| Crystal | Symmetry | experiment | Method | Remark | Result |
|---|---|---|---|---|---|
| orthorhombic ordered MnGa0.5Al0.5 | Pmmm | - | r²SCAN | - | highest magnetic moment on any atom 3.31 μB; saturation magnetic polarisation Js 0.00 T; absolute spin polarisation at the Fermi level 0.00 %; ferromagnetic stabilization energy relative to the lowest competing magnetic order -58 meV per magnetic atom |
| O'3-NaNiO2 | - | ordered moment = 1 μB (monoclinic Jahn-Teller distorted layered structure, powder, for Ni, neutron diffraction) | r2SCAN+U | - | highest magnetic moment on any atom 0.99 μB; saturation magnetic polarisation Js 0.00 T; ferromagnetic stabilization energy relative to the lowest competing magnetic order -4.3 meV per magnetic atom |
| triclinic Al7CoGd8O24 | P-1 | - | r²SCAN | - | highest magnetic moment on any atom 6.87 μB; saturation magnetic polarisation Js 0.00 T; ferromagnetic stabilization energy relative to the lowest competing magnetic order -2 meV per magnetic atom |
| tetragonal GaV | P4/mmm | - | r²SCAN | - | highest magnetic moment on any atom 1.75 μB; saturation magnetic polarisation Js 0.00 T; absolute spin polarisation at the Fermi level 0.00 %; ferromagnetic stabilization energy relative to the lowest competing magnetic order -93 meV per magnetic atom |
| Y24Al7MoO48 | P1 | - | r²SCAN | the magnetic order is undecided | highest magnetic moment on any atom 1.14 μB; saturation magnetic polarisation Js 0.03 T; ferromagnetic stabilization energy relative to the lowest competing magnetic order 0.0 meV per magnetic atom |
| hexagonal CoSnZr | P-62m | - | r²SCAN | - | highest magnetic moment on any atom 1.33 μB; saturation magnetic polarisation Js 0.00 T; absolute spin polarisation at the Fermi level 0.00 %; ferromagnetic stabilization energy relative to the lowest competing magnetic order -92 meV per magnetic atom |
| hexagonal Co3Ni9Ti4 | P-6m2 | - | r²SCAN | - | highest magnetic moment on any atom 1.17 μB; saturation magnetic polarisation Js 0.17 T; absolute spin polarisation at the Fermi level 68 %; ferromagnetic stabilization energy relative to the lowest competing magnetic order 8 meV per magnetic atom |
| trigonal Cl14Cs6Mn3 | P3 | - | r2SCAN+U+rVV10 | the magnetic order is undecided | highest magnetic moment on any atom 4.32 μB; saturation magnetic polarisation Js 0.19 T; ferromagnetic stabilization energy relative to the lowest competing magnetic order 0.0 meV per magnetic atom |
| orthorhombic Ag20Au15Cr | Pmm2 | - | r²SCAN | the magnetic order is undecided | highest magnetic moment on any atom 3.90 μB; saturation magnetic polarisation Js 0.08 T; absolute spin polarisation at the Fermi level 4 %; ferromagnetic stabilization energy relative to the lowest competing magnetic order 4 meV per magnetic atom |
| Hf2Mn3Ni | R-3m | - | r²SCAN | - | highest magnetic moment on any atom 3.13 μB; saturation magnetic polarisation Js 0.97 T; absolute spin polarisation at the Fermi level 8 %; ferromagnetic stabilization energy relative to the lowest competing magnetic order 14 meV per magnetic atom |
| tetragonal Ti3W | P4/mmm | - | r²SCAN | - | highest magnetic moment on any atom 0.79 μB; saturation magnetic polarisation Js 0.00 T; absolute spin polarisation at the Fermi level 0.00 %; ferromagnetic stabilization energy relative to the lowest competing magnetic order -40 meV per magnetic atom |
| triclinic Br8Mn7O18Sb10 | P-1 | - | r2SCAN+U+rVV10 | - | highest magnetic moment on any atom 4.21 μB; saturation magnetic polarisation Js 0.00 T; ferromagnetic stabilization energy relative to the lowest competing magnetic order -5 meV per magnetic atom |
| tetragonal Dy5Zn3 | P4/mmm | - | r²SCAN | 4f moments left out; the magnetic order is undecided | highest magnetic moment on any atom 0.14 μB; saturation magnetic polarisation Js 0.08 T; absolute spin polarisation at the Fermi level 3 %; ferromagnetic stabilization energy relative to the lowest competing magnetic order 3 meV per magnetic atom |
| MgNbPt2 | I4/mmm | - | r²SCAN | - | highest magnetic moment on any atom 0.55 μB; saturation magnetic polarisation Js 0.18 T; absolute spin polarisation at the Fermi level 62 %; ferromagnetic stabilization energy relative to the lowest competing magnetic order 25 meV per magnetic atom |
| orthorhombic Co4HoTh | Pmmm | - | r²SCAN | 4f moments left out | highest magnetic moment on any atom 1.69 μB; saturation magnetic polarisation Js 0.00 T; absolute spin polarisation at the Fermi level 0.00 %; ferromagnetic stabilization energy relative to the lowest competing magnetic order -35 meV per magnetic atom |
| Bi3IrO7 | Cmcm | - | r²SCAN | the magnetic order is undecided | highest magnetic moment on any atom 0.29 μB; saturation magnetic polarisation Js 0.06 T; absolute spin polarisation at the Fermi level 14 %; ferromagnetic stabilization energy relative to the lowest competing magnetic order -1 meV per magnetic atom |
| MoZn16Sn15Sb16As16 | P1 | - | r2SCAN+rVV10 | the magnetic order is undecided | highest magnetic moment on any atom 1.34 μB; saturation magnetic polarisation Js 0.01 T; ferromagnetic stabilization energy relative to the lowest competing magnetic order -1 meV per magnetic atom |
| triclinic Cu3Mo2O9 | P-1 | Cu3Mo2O9 (monoclinic P2_1/m, P21/m): ordered moment = 0.57 μB (for Cu, 1.6 K, neutron powder diffraction) | r²SCAN | - | highest magnetic moment on any atom 0.65 μB; saturation magnetic polarisation Js 0.00 T; ferromagnetic stabilization energy relative to the lowest competing magnetic order -18 meV per magnetic atom |
| monoclinic Ge8MnSn3Te12 | Cm | - | r2SCAN+rVV10 | the magnetic order is undecided | highest magnetic moment on any atom 4.45 μB; saturation magnetic polarisation Js 0.00 T; ferromagnetic stabilization energy relative to the lowest competing magnetic order -1 meV per magnetic atom |
| tetragonal EuIn5Ru | P4/mmm | - | r²SCAN | - | highest magnetic moment on any atom 6.80 μB; saturation magnetic polarisation Js 0.00 T; absolute spin polarisation at the Fermi level 0.00 %; ferromagnetic stabilization energy relative to the lowest competing magnetic order -22 meV per magnetic atom |
| rhombohedral Ca2Mn2Ni15 | R-3m | - | r²SCAN | - | highest magnetic moment on any atom 3.73 μB; saturation magnetic polarisation Js 0.79 T; absolute spin polarisation at the Fermi level 67 %; ferromagnetic stabilization energy relative to the lowest competing magnetic order 18 meV per magnetic atom |
| MgV2O5 | Cmcm | - | r²SCAN | - | highest magnetic moment on any atom 0.69 μB; saturation magnetic polarisation Js 0.00 T; ferromagnetic stabilization energy relative to the lowest competing magnetic order -4.5 meV per magnetic atom |
| tetragonal FeI4Li2 | P-42m | - | r2SCAN+rVV10 | - | highest magnetic moment on any atom 3.47 μB; saturation magnetic polarisation Js 0.00 T; ferromagnetic stabilization energy relative to the lowest competing magnetic order -3 meV per magnetic atom |
| triclinic NiO6Sr2Te | P-1 | - | r²SCAN | - | highest magnetic moment on any atom 1.65 μB; saturation magnetic polarisation Js 0.00 T; ferromagnetic stabilization energy relative to the lowest competing magnetic order -32 meV per magnetic atom |
| monoclinic MnNi15O48Sr16 | Cm | - | r2SCAN+U | the magnetic order is undecided | highest magnetic moment on any atom 2.55 μB; saturation magnetic polarisation Js 0.04 T; ferromagnetic stabilization energy relative to the lowest competing magnetic order 0.0 meV per magnetic atom |
| tetragonal CaEu4O5 | I4/m | - | r²SCAN | - | highest magnetic moment on any atom 6.64 μB; saturation magnetic polarisation Js 2.08 T; absolute spin polarisation at the Fermi level 88 %; ferromagnetic stabilization energy relative to the lowest competing magnetic order 34 meV per magnetic atom |
| TiPt2Cu | P4/mmm | - | r²SCAN | the magnetic order is undecided | highest magnetic moment on any atom 0.48 μB; saturation magnetic polarisation Js 0.00 T; absolute spin polarisation at the Fermi level 0.00 %; ferromagnetic stabilization energy relative to the lowest competing magnetic order -1 meV per magnetic atom |
| tetragonal Co8Sn | I4/mmm | - | r²SCAN | - | highest magnetic moment on any atom 1.90 μB; saturation magnetic polarisation Js 1.55 T; absolute spin polarisation at the Fermi level 50 %; ferromagnetic stabilization energy relative to the lowest competing magnetic order 149 meV per magnetic atom |
| monoclinic CrCuP2Se6 | P2_1/c | - | r2SCAN+rVV10 | the magnetic order is undecided | highest magnetic moment on any atom 2.89 μB; saturation magnetic polarisation Js 0.15 T; ferromagnetic stabilization energy relative to the lowest competing magnetic order 0.0 meV per magnetic atom |
| rhombohedral BiFeMnO6Sr | R3 | - | HSE06 | - | highest magnetic moment on any atom 3.98 μB; saturation magnetic polarisation Js 0.81 T |
| La2PuO6 | Immm | - | r²SCAN | the magnetic order is undecided | highest magnetic moment on any atom 2.16 μB; saturation magnetic polarisation Js 0.18 T; ferromagnetic stabilization energy relative to the lowest competing magnetic order 1 meV per magnetic atom |
| tetragonal Co14Ni | P4_2/mnm | - | r²SCAN | - | highest magnetic moment on any atom 2.04 μB; saturation magnetic polarisation Js 1.91 T; absolute spin polarisation at the Fermi level 77 %; ferromagnetic stabilization energy relative to the lowest competing magnetic order 126 meV per magnetic atom |